quasi-skutterudite Sr3Rh4Sn13 (Pm-3n): theory against experiment

Band gap
- calculated, r²SCAN: 0.00 eV
- lab: 0 eV (cP40, a metal, no gap)

Volume
- calculated, r²SCAN: 24 Å³/atom
- lab: 23.54 Å³/atom (diffraction)